| compound | space group | system | method | remark | computed band gap Eg [eV] | experiment |
|---|---|---|---|---|---|---|
| GeZnO₂ | P3m1 | on the lattice of CdZnO2 | HSE06 hybrid DFT | - | 1.48 | - |
| Ti₂NbN₃ | P-3m1 | -1.5% biaxial strain in the (0001) plane | DFT (PBE) | - | 0.00 | - |
| GaB3N2P2 | Pmm2 | - | GFN1-xTB (tight binding) | doubtful: the gap is so narrow that the bands may be crossed or inverted | 0.12 | - |
| cubic perovskite lead metastannate | - | - | RPBE | - | 1.55 | PbSnO3 (Fd-3m): band gap 2.8 eV (powder, UV-vis diffuse reflectance) |
| LiGaO2 | P41212 | on the lattice of LiInO2 | HSE06 hybrid DFT | - | 4.42 | unstrained LiGaO2 (orthorhombic, Pna21): band gap 5.6 eV |
| ZnGeN2 | Ima2 | at 20 GPa | MS2 | - | 0.00 | ZnGeN2 (Pna21) at ambient pressure: band gap 3.3 eV (approximate value) |
| CsCl-type PdLi | Pm-3m | +2% biaxial strain in the (001) plane | DFT-LDA | - | 0.00 | - |
| In₅AlN₆ | Cm | - | DFT (PBEsol) | - | 0.15 | - |